First-principles data

compound & space group & system & theory & remark & V/N [A^3/atom] & measured \\
\hline
tetragonal HfTiO$_{4}$ (hafnium titanate) & #115 & - & PBEsol & - & 10.2 & - \\
monoclinic Al$_{4}$Ni$_{3}$ & #12 & - & MEAM (force field) & doubtful: it relaxed to a cell whose proportions differ from the given one's by over 8% & 14.0 & - \\
MoSiC2 & P63mc & P3m1 order with 50% unlike pairs & PET-MAD-S 1.6 (machine-learned potential) & - & 11.5 & - \\
tetragonal Ge$_{2}$O$_{6}$TaTi & #123 & - & PBEsol & - & 12.1 & - \\
Li2CaSiO4 & I-42m & - & PET-MAD-S 1.6 (machine-learned potential) & - & 10.2 & volume = 10.33 Å³/atom (diffraction) \\
trigonal S$_{3}$SeSnZr & #156 & -1.5% uniaxial strain along [1-100] & PBE+D3(BJ) & - & 22.5 & - \\
monoclinic Li$_{2}$TeO$_{3}$ (lithium tellurite) & #15 & - & PBE+D3(BJ) & - & 12.9 & Li2TeO3 (C2/m): volume = 27.53 Å³/atom (diffraction) \\
monoclinic CGe$_{2}$Si$_{3}$ & #8 & -1% biaxial strain in the (010) plane & GFN1-xTB (tight binding) & - & 18.3 & - \\